With GGA-PBEsol, we obtain for tiemannite (HgSe) a Poisson's ratio (Voigt–Reuss–Hill average) of 0.373, a longitudinal acoustic velocity (polycrystalline average) of 2.969 km/s, a v<sub>t</sub> (polycrystal) of 1.337 km/s and a Debye temperature from elastic constants of 146.1 K. In experiments on it, the Poisson's ratio is 0.361 (isotropic average of measured elastic constants) and the Debye temperature is 151 K (from elastic constants, 10 MHz pulse-echo elastic constants).